Simulation summary

Cr2SiO4 in Fddd, orthorhombic, +1.5% uniaxial strain along [001] / SevenNet-l3i5 (machine-learned potential) / strain energy: 1.986 meV per atom / σ (uniaxial, tension positive): 3.635 GPa
VZn3 in Pm-3m, cubic, -4.5% biaxial strain in the (001) plane, other dimensions held / WC (remark: without LO-TO splitting) / highest phonon wavenumber at q = 0 (without LO–TO splitting): 331 cm⁻¹
Sn5SeTe4 in R-3m / PBEsol / calculated E_g: 0.0 eV
HgBr in I4/mmm, tetragonal, +1.12% shear strain between [110] and [001] / PET-OMAD-S+D3(BJ) (machine-learned potential) / strain energy: 0.101 meV per atom / σ_shear: 0.108 GPa
InGa3Se3S in P3m1, trigonal, +2.4% biaxial strain in the (0001) plane, other dimensions held / SevenNet-l3i5+D3(BJ) (machine-learned potential) / strain energy: 9.502 meV per atom / average in-plane stress (σ_xx + σ_yy)/2 (tensile > 0): 2.390 GPa
Zn3TlPAs2 in P-6m2, +0.5% biaxial strain in the (0001) plane / r2SCAN / volume per atom: 22 Å3/atom
LiNbCl6 in R-3, rhombohedral, -1.6% uniaxial strain along [0001] / PBEsol / effective mass of electrons: 1.43 m0
TaNb4P5 in P-6m2 / PET-OMat-S (machine-learned potential) / lowest optical phonon frequency at Γ (imaginary shown as negative): 90.98 cm⁻¹
PbO, sheet / HSE06@PBE / calculated min. direct gap: 3.926 eV
CoTiNiAl in Pmmm, on the lattice of CoPtNiAl / r2SCAN / net spin moment: 0.0 μB per atom
LuDyFe4 in F-43m, cubic / MACE-MPA-0 (machine-learned potential) / G_VRH: 40.83 GPa / E_VRH: 108.2 GPa / C11: 157.2 GPa / C12: 75.79 GPa / C44: 40.92 GPa / Poisson's ratio (Voigt–Reuss–Hill average): 0.325
In3Sn2 in Fmmm, +2.4% biaxial strain in the (001) plane, other dimensions held / LDA (remark: doubtful) / strain energy: 9.597 meV per atom
ReSSe in R3m, rhombohedral / r²SCAN+rVV10 (remark: doubtful: it includes the strain energy of another functional's geometry) / ΔH_f: -0.2 eV/atom
TiGeSi in Fdd2, orthorhombic, +0.5% uniaxial strain along [010] / PBEsol / DOS within ~0.2 eV of E_F: 0.368 states/eV per atom / strain energy: 0.449 meV per atom / σ (uniaxial, tension positive): 1.816 GPa
SrGa2 in P6/mmm, hexagonal / WC / DOS at the Fermi level: 0.419 states/eV per atom / average electron speed at the Fermi level: 5.865 10⁵ m/s
Co3Au in Pm-3m, cubic / r2SCAN / DOS within ~0.2 eV of E_F: 0.717 states/eV per atom / average electron speed at the Fermi level: 3.706 10⁵ m/s / spin polarization near the Fermi level: -60.47 % / G_VRH: 86.89 GPa / E_VRH: 224.9 GPa / C11: 254.1 GPa
HfTi2NbN4 in P4mm, tetragonal, +1.5% biaxial strain in the (100) plane / PBEsol / c-axis length: 8.797 Å / density: 8.442 g cm⁻³ / mean NN distance: 2.124 Å / shortest bond length from Ti to its first coordination sphere: 2.046 Å / d_max from Ti to its first coordination shell: 2.258 Å / perpendicular strain ε_⊥ along the (100) normal: -0.960 %
Ga4SeS3 in P3m1, trigonal, -2.4% uniaxial strain along [1-100] / LDA / calculated E_g: 1.2 eV
Ba2Bi2Se5 in P-3m1 / rev-vdW-DF2 / volume per atom: 32 Å3/atom
HfZrNb2O8 in Pm / SevenNet-l3i5 (machine-learned potential) (remark: doubtful: it relaxed to a cell whose proportions differ from the given one's by over 8%) / lowest optical phonon frequency at Γ (imaginary shown as negative): 62.86 cm⁻¹
Mn3Fe3Sn2 in P-6m2, hexagonal, -0.5% biaxial strain in the (0001) plane / PBEsol / net spin moment: 1.4 μB per atom
CrMoN3F3 in Cm / PBEsol / ΔH_f: -1.0 eV/atom
Cu2ZnSnO4 in P-3m1, trigonal / MACE-MPA-0 (machine-learned potential) / bulk modulus B: 114 GPa
In2AlAs3 in P3m1, trigonal / r2SCAN / cell parameter a: 4.215 Å / c-axis length: 10.34 Å / density: 5.024 g cm⁻³ / mean NN distance: 2.545 Å
PdIn2Cu3Sn2 in Pm, monoclinic / PET-OMat-S (machine-learned potential) (remark: without LO-TO splitting) / highest phonon wavenumber at q = 0 (without LO–TO splitting): 193 cm⁻¹
MoFeGe in P-62m, hexagonal / PBEsol (remark: not the ground state) / net spin moment: 0.6 μB per atom
PdAu6CoIn2 in P3m1, trigonal / PBE (remark: not the ground state) / density: 13.07 g cm⁻³ / mean NN distance: 2.707 Å / cell parameter a: 4.517 Å / c-axis length: 11.34 Å / mean bond length between the Co site and its 11 nearest neighbours: 2.930 Å
Hf3ZrO8 in P-4m2, tetragonal, -1.6% biaxial strain in the (100) plane / BLYP (remark: doubtful) / reciprocal of the direction-averaged inverse hole effective mass: 1.826 m0
TaVO5 in I4mm, tetragonal, at 2 GPa / PET-OMat-S+D3(BJ) (machine-learned potential) / volume per atom: 17 Å3/atom; vs expt.: TaVO5 (Pnma) at ambient pressure: volume = 16.19 Å³/atom (diffraction)
RuCoNiSi6 in P3m1, trigonal / r2SCAN / ΔH_f: -0.4 eV/atom
GeHfO3 in Pm-3m, cubic / vdW-DF-cx / volume per atom: 13 Å3/atom
PtPdNi2Si4 in Pm, monoclinic, +1.6% biaxial strain in the (001) plane / PET-OMat-S (machine-learned potential) / strain energy: 4.615 meV per atom / average in-plane stress (σ_xx + σ_yy)/2 (tensile > 0): 3.265 GPa